Computed values

When Cu2In2O5 (P63/mmc) is calculated with DFT-PBE, the atomic volume is 13.1 Å^3/atom. When Cu2In2O5 (Pna21) is measured, the volume is 11.85 Å³/atom (diffraction). We ran DFT-PBE on In₂PAs (I4̄2d) (remark: without LO-TO splitting) and found that its top zone-centre optical mode is 302 cm⁻¹. When Au9HgSn2 (C2) (+3% biaxial strain in the (001) plane) is calculated with DFT (r2SCAN), the atomic volume is 19.2 Å^3/atom. We ran DFT (r2SCAN) on PVO₄ (Cmmm) (biaxial ε_∥ = +1.2%, (001) plane) and found that its largest local magnetic moment (spin contribution) is 1.298 μ_B. Measurements on unstrained PVO4 (Cmcm) find an ordered moment of 0.8 μB (for V, 2 K, neutron powder diffraction). We ran DFT-PBE on Li₄CuCoO₄ (P2/m) and found that its mean Co-site bond distance (CN = 4) is 1.897 Å. We ran rVV10 on Mn2PdZn (P4/mmm) and found that its net magnetic moment μ is 0.00 Bohr magnetons per atom. When AlSc₂Ga₃N₆ (P3m1) (uniaxial ε_[0001] = +2%, ε_⊥ = 0) is calculated with DFT-PBEsol, the m_e* is 0.40 m₀. We ran DFT-PBE on TaVN₂ (P6̄) and found that its atomic volume is 10.4 Å^3/atom. We ran DFT-PBEsol on AlBN₂ (P3m1) and found that its lowest q = 0 optical phonon frequency ν_opt (minus sign if imaginary) is 156.5 cm⁻¹. When HfTaNb2C4 (Cmmm) (at 1.5 GPa) is calculated with DFT (r2SCAN), the mean density of states in a window of roughly ±0.2 eV centred on E_F is 0.310 states/eV per atom. We ran HSE06@PBE on Cs₂Sn₂Cl₃Br₃ (P4̄m2) ([100] axis strained uniaxially by +3.6%) and found that its theoretical direct band gap is 1.371 eV. When unstrained CsSnCl1.5Br1.5 (alloy, Pm-3m) is measured, the band gap is 2.26 eV (diffuse reflectance). We ran DFT-PBE on GeSiO₄ (P2₁) (biaxial ε_∥ = -1.2%, (100) plane) (remark: doubtful) and found that its hole conductivity effective mass (directional harmonic mean) is 2.769 m₀. We ran DFT (LDA) on Fe4CoNi (Pm) (remark: doubtful: it includes the strain energy of another functional's geometry) and found that its ΔH_f is 0.06 eV per atom. We ran GW (G0W0@PBE) on CdZnSSe (Pmm2) ([010] axis strained uniaxially by +3.6%) and found that its theoretical band-gap energy is 1.72 eV. Measurements on Cd0.5Zn0.5S0.5Se0.5 (wurtzite, P63mc) find a band gap of 2.43 eV (film, 300 K, optical transmission). When Ba2ZrSnO6 (P4/mmm) (P4/mmm order with 33% unlike pairs) is calculated with rigid-ion Morse (force field), the atomic volume is 14.4 Å^3/atom. We ran MACE-MPA-0 (machine-learned potential) on TiTaNbAl₉ (Fmm2) and found that its lowest q = 0 optical phonon frequency ν_opt (minus sign if imaginary) is 102.5 cm⁻¹. When strontium zinc oxide (SrZnO₂) (P3m1) (under 0.5 GPa pressure) is calculated with DFT-PBE, the theoretical direct band gap is 1.348 eV. Experiment gives SrZnO2 (Pnma) a band gap of 3.95 eV (nanostructure, optical absorption edge). We ran DFT (r2SCAN) on cubic perovskite lanthanum aluminate (biaxial ε_∥ = +2%, (111) plane) and found that its lowest q = 0 optical phonon frequency ν_opt (minus sign if imaginary) is 121.2 cm⁻¹. We ran DFT-PBEsol on GeHfO3 (Pm-3m) (at 3 GPa) (remark: doubtful) and found that its hole conductivity effective mass (directional harmonic mean) is 1.553 m₀. When Si₂GeO₆ (C2) (biaxial ε_∥ = -1%, (001) plane) is calculated with hybrid DFT (HSE06), the theoretical band-gap energy is 6.53 eV. We ran DFT-PBE on CaZrO3 (P4mm) and found that its ΔH_f is -3.19 eV per atom. In the lab, CaZrO3 (Pnma) shows a formation enthalpy of -1765.2 kJ/mol (298 K). We ran PBE+D4 on Rb₂MgZnF₆ (P4/mmm) (biaxial ε_∥ = +0.75%, (001) plane) and found that its theoretical band-gap energy is 4.63 eV. When Hf₃AlC₂ (P6₃/mmc) (same cell size and shape as Ti₃AlC₂) is calculated with DFT-PBEsol, the theoretical band-gap energy is 0.00 eV. We ran PET-MAD-S 1.6+D3(BJ) (machine-learned potential) on Al₄Se₃S (P3m1) (biaxial ε_∥ = +0.8%, (0001) plane) and found that its strain energy per atom is 1.216 meV per atom and its average in-plane stress (tensile positive) is 0.996 GPa.